First-principles data

MoTe<sub>2</sub> in P-6m2, 2D sheet, 2-layer / r2SCAN+rVV10 / theoretical band gap: 1.16 eV; vs experimental value: MoTe2 (P63/mmc): optical gap = 1.19 eV (film, 1 layer, 2 K, photoluminescence)
Pd7Au3 in C2/m, (110) surface, 7.6 Å film / r2SCAN meta-GGA / surface energy: 1.65 J/m2
chalcopyrite ZnSnAs<sub>2</sub> in I-42d, silicon substitutional on zinc (SiZn), on 1 of 10 sublattice sites / r2SCAN meta-GGA / lattice constant a: 5.882 Å / lattice constant c: 11.83 Å / mean distance from the doped site to its 4 nearest neighbours: 2.405 Å / change in volume per atom: 1.243 %
Y<sub>2</sub>Pt in Pnma, silver substitutional on platinum (AgPt), on 1 of 8 sublattice sites / r2SCAN+SOC (remark: doubtful: it includes the strain energy of another functional's geometry) / substitution energy: 2.36 eV
Ru<sub>3</sub>NiAl<sub>4</sub> in I4/mmm, neutral ruthenium-on-nickel antisite (RuNi), 32 atoms/cell / HSE06 hybrid DFT / density of states within about 0.4 eV of the Fermi level: 0.386 states/eV per atom
ordered Ga<sub>0.2</sub>Al<sub>0.8</sub>P<sub>0.8</sub>As<sub>0.2</sub> in Cm / WC+SOC / theoretical band gap: 1.33 eV
NbSn<sub>2</sub>TeS<sub>3</sub>Se<sub>2</sub> in Cm / MACE-MPA-0 (machine-learned potential) (remark: doubtful: it includes the strain energy of another functional's geometry) / formation energy: -0.43 eV/atom
Ca<sub>2</sub>NbNi<sub>3</sub>As<sub>4</sub> in C222, lanthanum substitutional on calcium (LaCa), on 1 of 6 sublattice sites / HSE06 hybrid DFT / density of states within about 0.4 eV of the Fermi level: 0.362 states/eV per atom